Simulation summary

compound; space group; system; functional; result; lab value
scheelite-type CaMoO₄; No. 88; external pressure of 4 GPa; HSE06 hybrid DFT; calculated band gap 5.02 eV; CaMoO4 (I41/a) at ambient pressure: band gap = 3.87 eV (powder, optical band gap)
triclinic CuMnGaS₃; No. 1; ferromagnetic alignment; mBEEF; largest spin moment on one atom 4.357 μB; -
C9H5N; P-1; at 1.5 GPa; HSE06+D3(BJ); volume 9.8 Å³/atom; C9H5N (P-1) at ambient pressure: volume = 11.28 Å³/atom (120 K, diffraction)
SrSbAsO6; P-31c; -; SevenNet-l3i5 (machine-learned potential); "shear modulus (Hill average) 48.38 GPa; Young's modulus (Hill average) 124.4 GPa; highest zone-centre vibration of the computed cell 693.7 cm⁻¹; energy relative to the P312 order -0.649 meV/atom; Poisson's ratio (Hill average) 0.285; longitudinal speed of sound in a polycrystal 5.674 km/s"; -
orthorhombic NiGe₃S₄; No. 47; -; DFT (PBEsol); magnetic moment 0.01 μB/atom; -
tetragonal CoGaGe; No. 129; -2.4% (001) biaxial strain; DFT (PBEsol); calculated band gap 0.00 eV; -
hexagonal WS₂; No. 187; external pressure of 3 GPa; r2SCAN+rVV10; volume 18.6 Å³/atom; WS2 (R3m) at ambient pressure: volume = 17.74 Å³/atom (diffraction)
orthorhombic In₃Te; No. 44; -; DFT (PBEsol); "density of states within about 0.2 eV of the Fermi level 0.287 states/eV per atom; mean Fermi velocity 9.276 10⁵ m/s"; -